Simulation summary

Formula, Symmetry, Case, Method, Remark, Result, experimental value
LiSbF4, R-3m, -, SevenNet-0 (machine-learned potential), -, elastic tensor component C44 27.74 GPa; ν_H 0.326; longitudinal sound speed in the polycrystalline material 3.869 km/s; isotropic aggregate V_S 1.964 km/s; Debye characteristic temperature from elastic data 277.1 K, -
ordered CdS0.5Se0.5, #156, -, Stillinger-Weber (force field), -, elastic tensor component C44 33.31 GPa, -
α-Ti, -, -, SevenNet-l3i5 (machine-learned potential), -, elastic tensor component C44 23.98 GPa; ν_H 0.431; longitudinal sound speed in the polycrystalline material 5.547 km/s; isotropic aggregate V_S 1.928 km/s; Debye characteristic temperature from elastic data 252.0 K, "C44 = 46.7 GPa (single crystal, 300 K), Poisson's ratio = 0.32 (polycrystal, 295 K), longitudinal speed of sound = 6070 m/s (298 K), transverse speed of sound = 3.182 km/s (293 K), Debye temperature = 430 K (hcp)"
ordered In0.25Ga0.75P, #156, -, GFN1-xTB (tight binding), -, elastic tensor component C44 29.63 GPa; ν_H 0.286; empirically estimated Vickers hardness 5.411 GPa; longitudinal sound speed in the polycrystalline material 5.455 km/s; isotropic aggregate V_S 2.988 km/s; Debye characteristic temperature from elastic data 347.9 K, -
NaCl-type LaBi, -, -, DFT (PBE), -, elastic tensor component C44 17.03 GPa, -
ordered In0.5Al0.5P, #115, -, MACE-MPA-0+D3(BJ) (machine-learned potential), -, elastic tensor component C44 52.82 GPa, -
CsSrAl7Ge, P4mm, -, PET-OMat-S (machine-learned potential), -, elastic tensor component C44 6.33 GPa, -
GeBiSbSe4, #160, -, PET-OMat-S (machine-learned potential), doubtful: it relaxed to a cell whose proportions differ from the given one's by over 8%, elastic tensor component C44 7.75 GPa; ν_H 0.369; longitudinal sound speed in the polycrystalline material 2.765 km/s; isotropic aggregate V_S 1.258 km/s; Debye characteristic temperature from elastic data 142.8 K, -
NiAs-type NbS, -, -, PET-OMAD-S (machine-learned potential), doubtful: it relaxed to a cell whose proportions differ from the given one's by over 8%, elastic tensor component C44 66.54 GPa; ν_H 0.315; longitudinal sound speed in the polycrystalline material 6.442 km/s; isotropic aggregate V_S 3.347 km/s; Debye characteristic temperature from elastic data 447.9 K, -
RuTa3O8, R-3, -, SevenNet-0 (machine-learned potential), -, elastic tensor component C44 69.96 GPa; ν_H 0.363; longitudinal sound speed in the polycrystalline material 5.679 km/s; isotropic aggregate V_S 2.631 km/s; Debye characteristic temperature from elastic data 398.6 K, -
ZrPI, #156, -, PET-MAD-S 1.6+D3(BJ) (machine-learned potential), -, elastic tensor component C44 10.90 GPa; ν_H 0.225, -
wurtzite ZnS, #186, -, Stillinger-Weber (force field), -, elastic tensor component C44 20.44 GPa, "C44 = 29 GPa (single crystal, ultrasonic)"
Ga4Al3P7, #160, -, GFN1-xTB (tight binding), -, elastic tensor component C44 33.13 GPa; ν_H 0.273; empirically estimated Vickers hardness 5.563 GPa; longitudinal sound speed in the polycrystalline material 6.166 km/s; isotropic aggregate V_S 3.445 km/s; Debye characteristic temperature from elastic data 407.3 K, -
LuInGa2O6, #164, -, DFT (PBEsol), -, elastic tensor component C44 99.55 GPa; ν_H 0.316; longitudinal sound speed in the polycrystalline material 6.223 km/s; isotropic aggregate V_S 3.229 km/s; Debye characteristic temperature from elastic data 473.8 K, -
PbZnTe2, #166, -, PET-OMAD-S (machine-learned potential), -, elastic tensor component C44 21.29 GPa; ν_H 0.339; longitudinal sound speed in the polycrystalline material 3.031 km/s; isotropic aggregate V_S 1.495 km/s; Debye characteristic temperature from elastic data 165.5 K, -
NbWAl2N4, P3m1, -, PET-MAD-S 1.6 (machine-learned potential), -, elastic tensor component C44 89.97 GPa, -
CuScSn2O6, #146, -, rigid-ion Morse (force field), -, elastic tensor component C44 72.52 GPa; ν_H 0.261; longitudinal sound speed in the polycrystalline material 6.320 km/s; isotropic aggregate V_S 3.592 km/s; Debye characteristic temperature from elastic data 525.6 K, -
ordered Cs0.5K0.5Cl, #166, at a pressure of 2 GPa, PET-OMAD-S (machine-learned potential), -, elastic tensor component C44 19.22 GPa; ν_H 0.339; longitudinal sound speed in the polycrystalline material 3.448 km/s; isotropic aggregate V_S 1.704 km/s; Debye characteristic temperature from elastic data 179.5 K, -
InAlNSb, #156, -, PET-OMat-S (machine-learned potential), -, elastic tensor component C44 17.25 GPa, -
ordered CdSe0.5Te0.5, #160, -, MACE-MPA-0 (machine-learned potential), -, elastic tensor component C44 10.73 GPa; ν_H 0.341; longitudinal sound speed in the polycrystalline material 3.162 km/s; isotropic aggregate V_S 1.553 km/s; Debye characteristic temperature from elastic data 161.2 K, -
TiTaWCo9, P3m1, -, PET-OMat-S (machine-learned potential), -, elastic tensor component C44 106.5 GPa; ν_H 0.265; longitudinal sound speed in the polycrystalline material 5.830 km/s; isotropic aggregate V_S 3.295 km/s; Debye characteristic temperature from elastic data 481.0 K, -
TaAl, #123, -, SevenNet-0 (machine-learned potential), -, elastic tensor component C44 73.13 GPa; ν_H 0.410; longitudinal sound speed in the polycrystalline material 4.725 km/s; isotropic aggregate V_S 1.841 km/s; Debye characteristic temperature from elastic data 243.2 K, -
W5MoN6, #156, -, PET-OMAD-S (machine-learned potential), -, elastic tensor component C44 77.62 GPa, -
FeIrCdPb, #99, -, SevenNet-l3i5 (machine-learned potential), -, elastic tensor component C44 18.58 GPa; ν_H 0.435; longitudinal sound speed in the polycrystalline material 3.373 km/s; isotropic aggregate V_S 1.144 km/s; Debye characteristic temperature from elastic data 148.2 K, -